First-principles data

Mn-Fe-Pt-Ni compound Mn5FePt2Ni8 in P-1, No. 2 / MS0 / magnetic moment: 1.7 μB/atom
CO2 (carbon dioxide) in P42/mnm, No. 136, at a pressure of 4 GPa / vdW-DF3-opt1 (remark: without LO-TO splitting) / highest zone-center phonon: 2332 cm-1 [measured: CO2 (alpha-CO2 (cubic), Pa-3): highest zone-centre phonon = 2344 cm⁻¹ (film, 65 K, infrared transmission spectroscopy)]
SrCu2GeS4 in P3221, No. 154, under uniaxial strain of +4.5% in the [11-20] direction, other dimensions fixed / PBEsol / energy relative to the unstrained cell: 11.53 meV/atom / uniaxial stress, positive in tension: 4.313 GPa
BiVCl6 (bismuth vanadium chloride) in R-3, No. 148 / PBEsol / density of states within about 0.2 eV of the Fermi level: 0.692 states/eV per atom / spin polarisation near the Fermi level: 100 % / largest spin moment on one atom: 1.805 μB
ZrTeSe4 in C2/m, No. 12, (100) biaxial strain, ε = -1.5% / HSE06+D3 (remark: doubtful) / electron effective mass: 0.19 m_e
Ca2TaPbO6 in R3 / MS-PBEl (remark: doubtful: it includes the strain energy of another functional's geometry) / formation energy: -2.4 eV/atom
Mo4AlGeC2 in P-6m2, No. 187, (10-10) biaxial strain, ε = -2.4% / PBEsol / density of states within about 0.2 eV of the Fermi level: 0.541 states/eV per atom / energy relative to the unstrained cell: 19.35 meV/atom / mean in-plane stress, positive in tension: -10.13 GPa
rutile-type palladium(II) fluoride, relaxed from the Pnnm structure / vdW-DF2 / formation energy: -1.4 eV/atom [measured: formation enthalpy = -495 kJ/mol, or -1.71 eV per atom (at 298 K, by solution calorimetry)]
Zr5Ge (zirconium germanide) in P-62m, No. 189 / PBEsol (remark: without LO-TO splitting) / highest zone-center phonon: 198 cm-1
Mo-Ag-Co compound Mo2Ag3Co3 in Amm2, No. 38 / PBEsol / density of states within about 0.2 eV of the Fermi level: 1.092 states/eV per atom / spin polarisation near the Fermi level: -0.06 % / largest spin moment on one atom: 0.431 μB
SnZrS3Te in P3m1, No. 156 / r2SCAN-L (remark: doubtful: it includes the strain energy of another functional's geometry) / formation energy: -1.0 eV/atom
Y-Ni-Zn compound Y2Ni2Zn in Immm, No. 71, +0.75% [100]/[010] shear strain / vdW-DF2 / density of states within about 0.2 eV of the Fermi level: 0.708 states/eV per atom
Mg2AsN3 in Cmc21, No. 36 / HSE06 / calculated smallest direct gap: 4.280 eV
La-Co-Ag compound La2CoAg in P21/m, No. 11 / PET-OMat-S (machine-learned potential) (remark: doubtful: it relaxed to a cell whose proportions differ from the given one's by over 8%) / bulk modulus: 46 GPa
Fe-Co-Cu compound Fe2Co3Cu3 in P-4m2, No. 115, under uniaxial strain of -1% in the [110] direction / PET-OMat-S (machine-learned potential) / energy relative to the unstrained cell: 0.705 meV/atom / uniaxial stress, positive in tension: -1.996 GPa
Cs-Au-Bi compound Cs2AuBi in Cmcm, No. 63 / HSE06 / lattice constant a: 11.95 Å / lattice constant b: 8.109 Å / lattice constant c: 7.495 Å / density: 6.145 g/cm³ / mean distance to the nearest neighbour: 3.237 Å / shortest distance from Bi to its first shell of neighbours: 2.747 Å